{"formula": "hexagonal Zr₃Al₃C₅", "sg": "P6₃/mmc", "xc": "r2SCAN meta-GGA", "surface formation energy of the most favourable termination of the easiest face at the C-rich extreme [J m-2]": 1.60, "work function of the most stable termination of the lowest-energy surface in the C-rich limit [eV]": 4.34}
{"formula": "orthorhombic Dy₁₁S₁₆", "sg": "P2₁2₁2", "xc": "r2SCAN meta-GGA", "crystallographic density D_x [g/cm3]": 6.65, "E_compound − E_competing phases [meV per atom]": 44, "electronic DOS g(E_F) [per eV per atom]": 0.21}
{"formula": "orthorhombic Y₂AlS(101) surface", "sg": "Cmcm", "xc": "r2SCAN meta-GGA", "surface formation energy [J m-2]": 0.9}
{"formula": "orthorhombic La₂Pd₄Al₃", "sg": "Cmce", "xc": "r2SCAN+rVV10", "B_0 [GPa]": 105}
{"formula": "orthorhombic Mn₅Co₆Ga", "sg": "Cmmm", "case": "neutral vacant Co site (Va_{Co})", "xc": "r2SCAN meta-GGA", "change in total cell magnetization due to one vacancy [μ_B]": 3.9}
{"formula": "orthorhombic rubidium cadmium chloride (RbCdCl₃)", "sg": "Pnma", "case": "(111) facet", "xc": "r2SCAN+rVV10", "surface formation energy [J m-2]": 0.3}
{"formula": "orthorhombic Sc₄In₂N", "sg": "Cmmm", "xc": "r2SCAN+rVV10", "remark": "the magnetic order is undecided", "net magnetization [μ_B/atom]": 0.0}
{"formula": "triclinic Sr₁₅Cu₈MgIr₈O₄₈", "sg": "P1", "xc": "r2SCAN+U", "formation energy from the elements [eV/atom]": -1.9}
{"formula": "cubic pyrochlore calcium pyrotantalate", "xc": "r2SCAN+rVV10", "formation energy from the elements [eV/atom]": -3.4}
{"formula": "monoclinic Dy₂PdGe(012) surface", "sg": "P2₁/m", "xc": "r2SCAN meta-GGA", "work function [eV]": 3.6}
{"formula": "monoclinic Rb₂Zn₃F₈", "sg": "C2/m", "xc": "r2SCAN+rVV10", "shear modulus [GPa]": 12, "elastic modulus [GPa]": 33}
{"formula": "BaAl2O(BO3)2", "sg": "R32", "xc": "HSE06 hybrid DFT", "theoretical minimum vertical gap between the valence and conduction bands [eV]": 6.43, "observed": "optical gap = 6.19 eV"}
{"formula": "skutterudite Sn₃Ir₂Te₃(31̄2̄4) surface", "xc": "r2SCAN+rVV10", "surface formation energy [J m-2]": 1.2}
{"formula": "cubic LuRh₂Tl", "sg": "Fm3̄m", "xc": "r2SCAN meta-GGA", "shear modulus [GPa]": 59, "elastic modulus [GPa]": 156}
{"formula": "tetragonal BaIr₂B₂", "sg": "I4/mmm", "xc": "r2SCAN meta-GGA", "crystallographic density D_x [g/cm3]": 10.17, "E_compound − E_competing phases [meV per atom]": -32, "E_coh per atom [eV/atom]": 6.32, "electronic DOS g(E_F) [per eV per atom]": 0.23}
{"formula": "NbPSe", "sg": "Immm", "xc": "DFT (PBEsol)", "formation energy from the elements [eV/atom]": -0.8}